## monoclinic NiMg2SrF8 in No. 10, all spins aligned parallel
mTASK results
largest spin moment on one atom: 1.853 μB

## tetragonal UPO in No. 129
DFT (r2SCAN) results
largest spin moment on one atom: 1.998 μB

## rhombohedral FeRuMg2O6 in No. 146, R3-ordered, unlike-pair fraction 77%
DFT-PBEsol results
remark: doubtful
largest spin moment on one atom: 3.501 μB
energy relative to the R3 order with 100% unlike pairs: 7.069 meV/atom

## Sr2CaRuO6 in I4/m
HSE12s results
largest spin moment on one atom: 1.248 μB

## tetragonal Al8Cu4Np in No. 139, +4.5% (001) biaxial strain, out-of-plane dimension fixed
DFT-PBEsol results
remark: doubtful: the result may have an error that comes from the set-up or the analysis
largest spin moment on one atom: 3.748 μB

## orthorhombic MnMgO3 in No. 63, in the unit cell of MgVO3
DFT (r2SCAN) results
largest spin moment on one atom: 2.617 μB
lab value: unstrained MnMgO3 (R-3): ordered moment 2.527 μB (for Mn, 3 K, powder neutron diffraction)

## Ta3MnO8 in Cm
HISS results
remark: not the ground state
largest spin moment on one atom: 4.261 μB

## cubic barium vanadium sulfide (BaVS3) in No. 221, pressurized to 2 GPa
rev-vdW-DF2 results
remark: doubtful
largest spin moment on one atom: 0.260 μB

## orthorhombic manganese selenate (MnSeO4) in No. 63, -2.25% (001) biaxial strain, out-of-plane dimension fixed
DFT-PBEsol results
largest spin moment on one atom: 4.418 μB
energy relative to the unstrained cell: 8.473 meV/atom
mean in-plane stress, positive in tension: -4.329 GPa
lab value: unstrained MnSeO4 (α, NiSO4 type, Cmcm): ordered moment 4.76 μB (for Mn, 5 K, neutron diffraction)

## monoclinic IrMnO4 in No. 10, -1% (100) biaxial strain
hybrid DFT (HSE06) results
remark: doubtful
largest spin moment on one atom: 3.139 μB

## Ca3EuNi4Ge3 in Cmcm
PBE+U results
largest spin moment on one atom: 6.710 μB

## monoclinic cobalt pyrophosphate (Co2P2O7) in No. 12, all spins aligned parallel
DFT (r2SCAN) results
largest spin moment on one atom: 2.729 μB

## monoclinic MnGeBr4 in No. 12, in the unit cell of MnGeCl4
r2SCANh results
largest spin moment on one atom: 4.588 μB

## tetragonal nickel niobate (NiNb2O6) in No. 136
hybrid DFT (HSE06) results
largest spin moment on one atom: 1.752 μB

## tetragonal ordered EuS0.5Te0.5 in No. 123, uniaxial strain ∥ [100]: +1%
hybrid DFT (HSE06) results
largest spin moment on one atom: 6.709 μB

## trigonal MnRaTeO6 in No. 149, pressurized to 6 GPa
PBEsol+SOC results
largest spin moment on one atom: 2.646 μB
largest orbital moment on one atom, in size: 0.025 μB